First-principles data

Cd2MgZn3Se6 (P1, no. 1)
functional: MACE-MPA-0 (machine-learned potential)
remark: without LO-TO splitting
highest optical phonon frequency at Γ: 270 cm⁻¹

SnGe (P3m1, no. 156), at 1.5 GPa
functional: GGA-PBEsol
remark: without LO-TO splitting
highest optical phonon frequency at Γ: 239 cm⁻¹

rhombohedral BiAlO3, +4.5% shear strain between [1-100] and [11-20]
functional: r²SCAN
remark: without LO-TO splitting
highest optical phonon frequency at Γ: 743 cm⁻¹

CsYLuF7 (Amm2)
functional: GGA-PBEsol
remark: without LO-TO splitting
highest optical phonon frequency at Γ: 490 cm⁻¹

BeZn4SSe4 (R3m, no. 160)
functional: PET-OMat-S (machine-learned potential)
remark: without LO-TO splitting
highest optical phonon frequency at Γ: 513 cm⁻¹

Cd6HfO8 (Fm-3m, no. 225)
functional: r2SCAN+D3(BJ)
remark: without LO-TO splitting
highest optical phonon frequency at Γ: 602 cm⁻¹

HfZnGa2 (P4/mmm)
functional: LDA
remark: without LO-TO splitting
highest optical phonon frequency at Γ: 225 cm⁻¹

IrPt (P4/nmm, no. 129)
functional: GGA-PBEsol
remark: without LO-TO splitting
highest optical phonon frequency at Γ: 210 cm⁻¹

AgRbBi2S4 (C2, no. 5)
functional: GGA-PBEsol
remark: without LO-TO splitting
highest optical phonon frequency at Γ: 297 cm⁻¹

zinc telluride (ZnTe) (P6422, no. 181)
functional: LDA
remark: without LO-TO splitting
highest optical phonon frequency at Γ: 207 cm⁻¹
experiment: ZnTe (zinc blende, F-43m): highest zone-centre phonon 177 cm⁻¹ (single crystal, 300 K, off-resonance Raman)

Nb2MoRu4Cu (P4/mmm, no. 123)
functional: GGA-PBEsol
remark: without LO-TO splitting
highest optical phonon frequency at Γ: 256 cm⁻¹

TiAs2S6 (R3, no. 146), +0.75% biaxial strain in the (0001) plane
functional: rVV10
remark: without LO-TO splitting
highest optical phonon frequency at Γ: 366 cm⁻¹

Ni4ZnAl3 (P4/mmm)
functional: PET-OMat-S (machine-learned potential)
remark: without LO-TO splitting
highest optical phonon frequency at Γ: 344 cm⁻¹

α-germanium monosulfide, +4.5% shear strain between [010] and [100]
functional: LDA
remark: doubtful: it relaxed to a cell whose proportions differ from the given one's by over 8%; without LO-TO splitting
highest optical phonon frequency at Γ: 316 cm⁻¹

Ca2RuIrGaSi (Pmm2, no. 25)
functional: GGA-PBEsol
remark: without LO-TO splitting
highest optical phonon frequency at Γ: 362 cm⁻¹

AgCu (R-3m, no. 166)
functional: EAM (force field)
remark: without LO-TO splitting
highest optical phonon frequency at Γ: 210 cm⁻¹

FeNi4 (Immm), +3% biaxial strain in the (100) plane, other dimensions held
functional: r²SCAN
remark: without LO-TO splitting
highest optical phonon frequency at Γ: 241 cm⁻¹

MnCoTe (F-43m)
functional: MACE-MPA-0 (machine-learned potential)
remark: without LO-TO splitting
highest optical phonon frequency at Γ: 216 cm⁻¹

VMo2NbC4 (Cmmm)
functional: PET-MAD-S 1.6 (machine-learned potential)
remark: without LO-TO splitting
highest optical phonon frequency at Γ: 623 cm⁻¹

ZrSeTe (C2/m, no. 12), +1.6% uniaxial strain along [100]
functional: rVV10
remark: without LO-TO splitting
highest optical phonon frequency at Γ: 222 cm⁻¹

CaLaRuCu (Amm2)
functional: GGA-PBEsol
remark: without LO-TO splitting
highest optical phonon frequency at Γ: 201 cm⁻¹

HgInPTe (R3m, no. 160), +3% biaxial strain in the (10-10) plane
functional: r²SCAN
remark: without LO-TO splitting
highest optical phonon frequency at Γ: 280 cm⁻¹

MgHfN2 (R-3m, no. 166), at 5 GPa
functional: SevenNet-l3i5 (machine-learned potential)
remark: without LO-TO splitting
highest optical phonon frequency at Γ: 655 cm⁻¹

K3Sc3Se2STe3 (Cm, no. 8), -0.8% uniaxial strain along [100]
functional: r²SCAN
remark: without LO-TO splitting
highest optical phonon frequency at Γ: 275 cm⁻¹